Simulation summary

DFT-PBEsol run on MgZn2O3 (P3m1), on the lattice of CdZn2O3 finished: electron effective mass = 0.19 electron masses
DFT-PBEsol run on CuS₂Sc (P3m1) finished: lattice constant a = 3.702 Å, lattice constant c = 5.917 Å, density = 4.081 g/cm³, mean distance to the nearest neighbour = 2.324 Å; vs observed: a = 3.733, c = 6.098 Å (diffraction)
DFT-r2SCAN run on Ag₂Cu₄GaSn (Amm2), -1% equibiaxial strain in (010) finished: lattice constant a = 4.241 Å, lattice constant b = 6.333 Å, lattice constant c = 8.789 Å, density = 9.264 g/cm³, mean distance to the nearest neighbour = 2.595 Å, shortest distance from Ag to its first shell of neighbours = 2.593 Å
DFT-PBE run on Nb₂O₅ (Pmm2), +4.5% equibiaxial strain in (001), other strain components zero finished: mean distance to the nearest neighbour = 1.978 Å, shortest distance from O to its first shell of neighbours = 1.910 Å, longest distance from O to its first shell of neighbours = 2.190 Å
DFT-r2SCAN run on Rb2PtC2 (P-3m1) finished: lowest optical phonon at the zone centre (negative if imaginary) = 38.45 cm⁻¹
DFT-r2SCAN run on NNbTa (Cm) finished: volume = 13.4 Å³ per atom
DFT-PBEsol run on NaInCl4 (R-3m), at 1.5 GPa finished: volume = 22.7 Å³ per atom
MACE-MPA-0 (machine-learned potential) run on O₄SiTi (P2), +2.4% equibiaxial strain in (001) finished: volume = 16.8 Å³ per atom
DFT-PBEsol run on N₂VW (Imm2), +2% equibiaxial strain in (010) finished: density of states within about 0.2 eV of the Fermi level = 0.529 states/eV per atom, mean Fermi velocity = 3.685 10⁵ m/s, energy relative to the unstrained cell = 17.39 meV/atom, mean in-plane stress, positive in tension = 14.61 GPa
GW (G0W0 from PBE) run on ordered In₀.₅Al₀.₅N (P3m1) finished: calculated smallest direct gap = 1.733 eV; vs observed: In0.5Al0.5N (alloy, wurtzite, P63mc): optical gap 2.56 eV (film, sputtered on sapphire, degenerate n-type 10^20-10^21 cm-3, Burstein-Moss shifted)
PET-OMat-S (machine-learned potential) run on B₂Co₃Pd (Fmm2), ε_[001] = +3%, uniaxial finished: energy relative to the unstrained cell = 5.780 meV/atom, uniaxial stress, positive in tension = 6.257 GPa
MACE-MPA-0 (machine-learned potential) run on Ag₂H₆O₁₀SSe (P1) finished: formation energy = -1.04 eV per atom
optB86b-vdW run on CN₅V₆ (P2/m), +2% equibiaxial strain in (001) finished: density of states within about 0.4 eV of the Fermi level = 0.851 states/eV per atom
DFT (LDA) run on O₈PVY₂ (I-4m2) finished: volume = 12.1 Å³ per atom
mBJ run on MgZnO2 (R-3m) finished: electron effective mass = 0.39 electron masses
DFT-r2SCAN run on Cl₆PbSi (P312), under +0.75% shear between [11-20] and [0001] finished: electron effective mass = 1.33 electron masses
DFT-PBE run on Ti4Ni7Ga2 (Pbam) finished: largest spin moment on one atom = 0.000 μB
DFT-r2SCAN run on wurtzite InN (P63mc) finished: volume = 15.6 Å³ per atom; vs observed: volume 15.39 Å³/atom (diffraction)
MACE-MPA-0 (machine-learned potential) run on ScBa2BiO6 (Fm-3m), P4/mmm order with 100% unlike pairs finished: volume = 15.3 Å³ per atom
DFT-r2SCAN run on B₇CCrMn (Pm) finished: density of states within about 0.2 eV of the Fermi level = 0.258 states/eV per atom, spin polarisation near the Fermi level = 3.04 %, largest spin moment on one atom = 0.724 μB
DFT-PBEsol run on Mg2CdZn3O6 (Cm), -2.25% uniaxial strain along [001] (remark: doubtful: two programs disagree under PBEsol) finished: hole mass (harmonic mean over directions) = 0.784 m_e
DFT-PBE run on Ag₄In (Ccce) finished: calculated band gap = 0.00 eV
GFN1-xTB (tight binding) run on bct C (I4/mmm) finished: shear modulus (Hill average) = 429.7 GPa, Young's modulus (Hill average) = 999.0 GPa, elastic constant C11 = 1035 GPa, elastic constant C12 = 230.6 GPa, elastic constant C13 = 168.9 GPa, elastic constant C33 = 1239 GPa; vs observed: C (Fd-3m): shear modulus 535.1 GPa (single crystal, 0 K); C (diamond, Fd-3m): Young's modulus 1000 GPa (type IIa)
PBEsol+D3(BJ) run on Al₃As₂InP₂ (Fmm2) (remark: doubtful: it includes the strain energy of another functional's geometry) finished: formation energy = -0.36 eV per atom
DFT-PBEsol run on GeSi₂ (P-3m1), +3.6% equibiaxial strain in (0001) finished: lowest optical phonon at the zone centre (negative if imaginary) = 70.18 cm⁻¹
DFT-PBE run on rock-salt NZr (Fm-3m) finished: density of states within about 0.2 eV of the Fermi level = 0.342 states/eV per atom, mean Fermi velocity = 9.960 10⁵ m/s, shear modulus (Hill average) = 149.2 GPa, Young's modulus (Hill average) = 373.3 GPa, elastic constant C11 = 525.6 GPa, elastic constant C12 = 111.9 GPa; vs observed: shear modulus 159 GPa (NaCl type), Young's modulus 510 GPa (fcc), C11 471 GPa (295 K, neutron scattering), C12 88 GPa (295 K, neutron scattering)
DFT-PBEsol run on InGaSeTe (Cm) finished: lattice constant a = 17.75 Å, lattice constant b = 4.145 Å, lattice constant c = 8.208 Å, density = 6.633 g/cm³, mean distance to the nearest neighbour = 2.809 Å, β of the conventional cell = 103.4 °
MACE-MPA-0 (machine-learned potential) run on CGe₂O₆ (C222) finished: volume = 13.4 Å³ per atom
MACE-MPA-0 (machine-learned potential) run on Co₂FeNi₄Pt (P4mm) finished: lowest optical phonon at the zone centre (negative if imaginary) = 113.1 cm⁻¹
DFT-PBEsol run on OSrTeZn (Cmcm), keeping the SrNiOTe lattice finished: density of states within about 0.2 eV of the Fermi level = 0.196 states/eV per atom
DFT-PBEsol run on TiNbGe2Si2 (C2) finished: formation energy = -0.55 eV per atom
DFT-PBEsol run on C₄SiZr₃ (P-43m) finished: volume = 14.6 Å³ per atom